{"compound": "Li2Fe3VO8", "space_group": "Amm2", "method": "hybrid DFT (HSE06)", "max. atomic moment [μB]": 3.83, "saturation magnetic polarisation Js [T]": 0.00, "FM stabilisation energy against the most favourable competing order [meV per magnetic atom]": -236.7}
{"compound": "UCoGa5", "space_group": "P4/mmm", "system": "no spin", "method": "DFT (r2SCAN)", "E_form [eV/atom]": -0.30}
{"compound": "Fe3F8·2H2O", "space_group": "C2/m", "method": "r²SCAN+U", "cell volume per atom [Å^3/atom]": 10.9, "observed": "volume = 11.03 Å³/atom (diffraction)"}
{"compound": "CaBe2Si2", "space_group": "I4/mmm", "system": "spin polarisation off", "method": "DFT (PBE)", "E_form [eV/atom]": -0.23}
{"compound": "Ti2Ni2In", "space_group": "P4/mbm", "method": "DFT (r2SCAN)", "rigidity modulus [GPa]": 73, "Young modulus [GPa]": 188}
{"compound": "CaNb2N2", "space_group": "P-3m1", "method": "DFT (r2SCAN)", "calculated density [g cm⁻³]": 6.13, "crystal binding energy relative to isolated atoms [eV/atom]": 5.92, "total density of states (TDOS) at EF [per eV per atom]": 0.609}
{"compound": "CsV2F6", "space_group": "Imma", "method": "PBE+U", "calculated density [g cm⁻³]": 3.81, "total density of states (TDOS) at EF [per eV per atom]": 0.06}
{"compound": "SrSn", "space_group": "Cmcm", "method": "the RPA on formation and cohesion (on PBEsol's orbitals)", "remark": "from white Sn", "energy of formation from the elements within the RPA [eV/atom]": -0.76}